Calculations on Ti3Ru2Mg3 (P-62m, #189) with DFT-r2SCAN yield a volume of 17.3 Å³/atom.
With MS2, we obtain for SbSO (I4/mmm, #139) (6 GPa) a theoretical band gap of 0.00 eV.
Calculations on MoO3 (P-42_1m, #113) with DFT-PBEsol yield an onset of strong absorption (10 per μm) of 2.445 eV, a reflectance at 589 nm of 26.13 %, a refractive index at 589 nm of 3.091, an extinction coefficient at 589 nm of 0.037, a refractive index at 193 nm of 1.858 and an extinction coefficient at 193 nm of 1.320. Measurements on MoO3 (Pnma) find a refractive index of 2.3.
Calculations on SrNbNO2 (Ima2, #46) with vdW-DF3-opt2 yield a volume of 13.4 Å³/atom.
With DFT-r2SCAN, we obtain for Cd3Sn2Se3TeS (Cm, #8) an electron effective mass of 0.40 m_e.
Calculations on Au5Cd (P-62m, #189) (same cell size and shape as Au5Zn) with r²SCAN+D4 yield a theoretical band gap of 0.00 eV.
With evGW@r²SCAN, we obtain for K3AlF6 (I4/m, #87) (same cell size and shape as Rb3AlF6) a theoretical smallest direct gap of 11.35 eV.
Calculations on Sc3Cu4 (I4/mmm, #139) with r²SCAN+rVV10 yield a theoretical band gap of 0.00 eV.
With DFT-r2SCAN, we obtain for AlAg3Cu4 (Pmm2, #25) a density of states within about 0.2 eV of the Fermi level of 0.259 states/eV per atom.
Calculations on CaPbTe2 (P4/mmm, #123) with PET-OMAD-S (machine-learned potential) yield a volume of 32.5 Å³/atom.
Calculations on Gd3Co2Zn (P4/mmm, #123) with DFT-PBEsol (remark: doubtful) yield a transverse speed of sound in a polycrystal of 1.874 km/s and an elastic Debye temperature of 232.1 K.
Calculations on SrZnGe2O6 (R-3) with DFT-PBEsol yield an electron effective mass of 0.36 m_e.
With WC, we obtain for delta-VPO5 (uniaxial strain ε = +1% along [001]) a volume of 12.4 Å³/atom. Measurements on unstrained VPO5 (Pnma) find a volume of 11.87 Å³/atom (diffraction).
Calculations on HfCr3C2N2 (C2/m) with DFT (LDA) yield a density of states within about 0.2 eV of the Fermi level of 0.446 states/eV per atom.
Calculations on InGaS3 (Cmc21) (+1% uniaxial strain along [001]) with rev-vdW-DF2 yield a volume of 22.7 Å³/atom.
With r²SCAN+D3(BJ), we obtain for CSe2 (Pa-3, #205) (3 GPa) a volume of 24.3 Å³/atom.